Calculated properties

Formula & Symmetry & expt. & Theory & Result \\
\hline
tetragonal Ba3Zr2S7 & P4_2/mnm, no. 136 & a = 7.079, c = 25.437 Å (n=2 Ruddlesden-Popper, with octahedral rotation, single crystal, single-crystal X-ray diffraction) & SCAN & unit-cell parameter a 7.120 Å; lattice parameter c 25.448 Å \\
alpha-CuInSe2 & - & longitudinal speed of sound 3.77 km/s (diamond-like, literature experiment), transverse speed of sound 1.982 km/s (polycrystal, 295 K, ultrasonic pulse-echo), Debye temperature 221.9 K (chalcopyrite) & BEEF-vdW & longitudinal acoustic velocity (vL) 3.75 km/s; shear sound velocity 1.93 km/s; Debye characteristic temperature 215 K \\
alpha-Sr3(PO4)2 & R-3m, no. 166 & - & r2SCANh & C33 205 GPa; C44 48.5 GPa; C66 47.5 GPa \\
Mo2N & I41/amd & formation enthalpy -69.61 kJ/mol (powder, 298 K, combustion calorimetry) & BEEF-vdW & E_form -0.2 eV/atom \\
cubic Cs2KMnF6 & - & - & B3LYP & magnetic moment 0.4 μB per atom \\
orthorhombic In2Te3 & Imm2, no. 44 & In2Te3 (F-43m): formation enthalpy -45.8 kcal/mol (298 K) & r2SCAN & E_form -0.4 eV/atom \\
B1 LiBr & - & volume 20.81 Å³/atom (diffraction) & PBEsol, at 300 K with vibrations, on the crystal relaxed again in that & mean atomic volume 21 Å³ per atom \\
monoclinic Pb7O4(BO3)Br3 & C2/c, no. 15 & - & r2SCAN+rVV10 & unit-cell parameter a 16.138 Å; b-axis lattice constant 8.919 Å; lattice parameter c 21.201 Å; unit cell parameter beta 97.79 ° \\